| crystal | space group | system | method | remark | mean atomic volume [Å³/atom] | observed |
|---|---|---|---|---|---|---|
| ordered HgSn$_{0.5}$Si$_{0.5}$As$_2$ | C2, no. 5 | - | PBEsol | - | 26.0 | - |
| CrMo$_5$Ta$_6$ | Immm, no. 71 | -1.5% biaxial strain parallel to (010) | CHGNet 0.3.0 (machine-learned potential) | - | 16.4 | - |
| FeHO$_3$Sr$_2$ | Immm, no. 71 | - | HSE12s | - | 13.0 | - |
| ordered Cd$_{0.125}$Mg$_{0.875}$S$_{0.75}$Se$_{0.25}$ | P3m1, no. 156 | - | PBEsol | - | 23.7 | - |
| CoSiV | P-62m, no. 189 | - | MACE-MPA-0 (machine-learned potential) | - | 12.0 | CoSiV (Pnma): volume = 12.23 Å³/atom (293 K, diffraction) |
| ordered Mg$_{0.5}$Zn$_{1.5}$SnO$_3$ | P4mm, no. 99 | - | r²SCAN+rVV10 | - | 15.1 | - |
| CdCu$_2$GeS$_2$Te$_2$ | Ama2, no. 40 | - | r2SCAN | - | 24.0 | - |
| CrPd$_6$Rh | P4/mmm, no. 123 | - | r2SCAN | not the ground state; doubtful | 14.8 | - |
| Ca$_3$Cd$_4$In$_2$ | C2/m, no. 12 | - | PBEsol | - | 25.1 | - |
| Cr$_4$Ta$_5$ | I4/mmm, no. 139 | -2% biaxial strain parallel to (110) | SevenNet-l3i5 (machine-learned potential) | - | 15.2 | - |
| Rh8Ag | I4/mmm | - | optPBE-vdW | - | 14.9 | - |
| BCsF$_2$H$_2$ | Imm2, no. 44 | - | SevenNet-l3i5 (machine-learned potential) | - | 18.5 | - |